DFT results

r²SCAN predicts that Hg2 K1 Pb2 Rb3 (space group No. 6) (remark: without LO-TO splitting) has a highest zone-center phonon frequency of 135 cm⁻¹.
HSE06 gives double perovskite LiLa2TaO6 (+3.6% shear strain between [100] and [010]) a mean distance to the nearest neighbour of 2.079 Å, a shortest distance from Ta to its first shell of neighbours of 1.971 Å and a longest distance from Ta to its first shell of neighbours of 1.996 Å.
revTPSS predicts that In1 N2 Pb1 Ti4 (space group No. 187) (-3.6% biaxial strain in the (0001) plane, other dimensions held) has a density of states within about 0.2 eV of the Fermi level of 0.595 states/eV per atom.
r²SCAN gives Ni1 Si3 Ti1 (space group No. 65) a formation energy of -0.42 eV per atom.
Stillinger-Weber (force field) predicts that Cd1 Hg4 S1 Se3 Te1 (space group No. 20) (-1% biaxial strain in the (010) plane) has a volume of 28.2 Å³ per atom.
PET-OMat-S (machine-learned potential) predicts that Ir1 Li1 Sn1 Zr1 (space group No. 216) has a bulk modulus of 137 GPa.
r²SCAN gives Pt2 S8 Sn1 Zr1 (space group No. 12) a calculated band gap of 0.72 eV.
SevenNet-l3i5 (machine-learned potential) predicts that HfZrNbSb (space group I4/mmm) has an elastic constant C44 of 13.42 GPa, a Poisson's ratio (Hill average) of 0.439, a longitudinal speed of sound in a polycrystal of 3.776 km/s, a transverse speed of sound in a polycrystal of 1.243 km/s and an elastic Debye temperature of 151.5 K.
DD-RSH-CAM predicts that Al1 B2 La1 O6 (space group No. 148) has a calculated band gap of 9.08 eV.
r²SCAN gives Bi2 Hf1 Mg1 Ti2 (space group No. 107) a volume of 22.5 Å³ per atom.
r²SCAN gives CrNi5Cu2 (space group I4/mmm) a lattice constant a of 3.535 Å, a lattice constant c of 14.00 Å, a density of 8.968 g/cm³ and a mean distance to the nearest neighbour of 2.478 Å.
r²SCAN predicts that TaIrGe (space group P-43m) has a density of states within about 0.4 eV of the Fermi level of 0.386 states/eV per atom and an energy relative to the F-43m order of 316.0 meV/atom.
r²SCAN gives MoCu3S4 (space group P-42m) a volume of 18.9 Å³ per atom.
LDA predicts that rutile vanadium dioxide (spins 90° spiral) has a largest spin moment on one atom of 0.173 μB and an energy relative to the parallel start of 19.17 meV per V atom.
HSE06 gives AlGaBr6 (space group Fm-3m) (remark: doubtful: it includes the strain energy of another functional's geometry) a formation energy of -0.72 eV per atom.
PBEsol+DMFT gives Co1 Mn1 Zn4 (space group No. 71) a largest lasting moment of a d shell in the paramagnet of 3.174 μB and a largest instantaneous moment of a d shell of 3.354 μB.
mBEEF gives Sr2ZnH6 (space group P-3m1) a volume of 12.0 Å³ per atom.
PBEsol gives La2 Ni1 O6 Sn1 (space group No. 123) a density of states within about 0.2 eV of the Fermi level of 0.155 states/eV per atom and a spin polarisation near the Fermi level of 8.51 %.
vdW-DF2 gives aluminum monoxide (space group No. 44) (-3% biaxial strain in the (010) plane) a hole mass (harmonic mean over directions) of 1.610 m_e, an energy relative to the unstrained cell of 19.20 meV/atom and a mean in-plane stress, positive in tension of -6.668 GPa.
SevenNet-l3i5 (machine-learned potential) gives Si1 Ti1 Zr1 (space group No. 189) (remark: without LO-TO splitting) a highest zone-center phonon frequency of 360 cm⁻¹.
r²SCAN+SOC gives Ca2 In1 Pt2 (space group No. 15) (+1.5% biaxial strain in the (100) plane) a density of states within about 0.2 eV of the Fermi level of 0.343 states/eV per atom.
GW (G0W0@HSE06) predicts that Ag1 Cd1 P1 S4 (space group No. 82) (on the lattice of NaCdPS4) has a calculated smallest direct gap of 3.709 eV.
MACE-MPA-0 (machine-learned potential) gives TaW4CrN6 (space group P-6m2) a formation energy of -0.40 eV per atom.
PET-MAD-S 1.6+D3(BJ) (machine-learned potential) gives C4H4N8 (space group No. 14) (at 0.5 GPa) a volume of 9.7 Å³ per atom. In experiments on C4H4N8 (P21/c) at ambient pressure, the volume is 10.39 Å³/atom (93 K, diffraction).
HISS predicts that Fe1 Mn2 Pt9 (space group No. 164) has a net magnetic moment of 1.36 μB per atom.
r²SCAN gives Mg1 Ru4 Ti3 (space group No. 166) a formation energy of -0.63 eV per atom.
PBEsol+SOC gives Au1 Cr3 (space group No. 223) (on the lattice of V3Au) a net magnetic moment of 0.00 μB per atom.
TASK gives carbonyl sulfide (space group No. 160) (+2% biaxial strain in the (10-10) plane, other dimensions held) (remark: doubtful) a mean electron effective mass of 3.69 electron masses.
MVS gives C7 Nb2 Ta3 V2 (space group No. 160) a density of states within about 0.4 eV of the Fermi level of 0.375 states/eV per atom.
GW (G0W0@r²SCAN) predicts that C5FeO5 (space group C2/c) (-2% biaxial strain in the (001) plane) has a calculated band gap of 6.32 eV.
r²SCAN+rVV10 predicts that ordered TiS0.5Se1.5 (space group No. 11) (remark: doubtful: it includes the strain energy of another functional's geometry) has a formation energy of -1.23 eV per atom.
PBEsol predicts that Hg1 S1 Se1 Zn1 (space group No. 186) has a formation energy of -0.43 eV per atom.